| Formula | Space group | System | Method | Calculated band gap [eV] | observed |
|---|---|---|---|---|---|
| HfZrS2Se2 | Cm | - | r2SCAN+D3(BJ) | 0.94 | - |
| diamond cubic Si | Fd-3m | (111) surface, 9.5 Å film, hydrogen-capped | HSE | 1.81 | bulk Si (Fd-3m): band gap 1.17 eV (0 K) |
| Al2O3 | Pbcn | (100) surface, 10.6 Å film | HSE | 5.59 | bulk Al2O3 (phase not stated): band gap 8.8 eV (approximate) |
| brookite TiO2 | Pbca | - | GGA-PBE | 2.34 | band gap 3.2 eV (brookite, approximate) |
| W3Mo | R-3m | (0001) surface, 3.7 Å film | GGA-PBEsol | 0.00 | - |
| Sn4GeSeTe4 (11-20) surface | R3m | film 8.8 angstroms in thickness | LDA | 0.65 | - |
| TlGeF3 | P2_1/m | - | HSE06@PBE | 4.19 | - |
| Sn2SSe | R-3m | (11-20) surface, 8.3 Å film | HSE | 1.23 | - |
| MgAs2O6 (100) surface | P4_2/mnm | film 4.5 angstroms in thickness | HSE06@PBE | 4.28 | - |
| α-PbO2-type GeO2 | - | - | HSE06@PBE | 3.54 | GeO2 (rutile, P42/mnm): band gap 4.68 eV (10 K, optical absorption) |
| wurtzite AlN (11-20) surface | - | film 4.7 angstroms in thickness | HSE06@PBE | 3.23 | bulk AlN (wurtzite, P63mc): band gap 5.9 eV (300 K) |
| Nb | Im-3m | (111) surface, 6.6 Å film | r²SCAN | 0.00 | bulk Nb (Im-3m): band gap 0 eV (a metal, no gap) |
| wurtzite BN | - | - | HSE06@PBE | 6.62 | BN (phase not stated): band gap 5.9 eV (298 K) |
| rock-salt MgS (110) surface | - | film 7.3 angstroms in thickness | GGA-PBEsol | 1.81 | - |
| AlTaO4 | Pbcn | (010) surface, 16.9 Å film | HSE06@PBE | 5.23 | - |
| Zn2STe (11-20) surface | P3m1 | film 8.1 angstroms in thickness | PBEsol+D3(BJ) | 1.99 | bulk ZnS0.5Te0.5 (alloy): band gap 2.36 eV |
| Pb4GeSeTe4 | R3m | (11-20) surface, 6.6 Å film | GGA-PBE | 0.50 | - |
| galena (PbS) | Fm-3m | - | PW91 | 0.31 | band gap 0.41 eV (powder, diffuse reflectance) |
| SnGeSi4 | Imm2 | - | HSE | 0.98 | - |
| GeSb2Se2Te2 | R3m | - | optB88-vdW | 0.22 | - |
| monoclinic Cu2GeS3 (010) surface | - | film 5.6 angstroms in thickness | GGA-PBEsol | 0.00 | bulk Cu2GeS3 (Cc): band gap 1.59 eV (exciton photoluminescence) |
| Ta3CrSe8 | - | two-dimensional (2D) nanosheet | HSE | 0.00 | - |
| Li5NCl2 (11-20) surface | R-3m | film 9.0 angstroms in thickness | r2SCAN+D3(BJ) | 2.04 | - |
| monoclinic AlNbO4 (100) surface | - | film 17.4 angstroms in thickness | HSE06@PBE | 5.21 | - |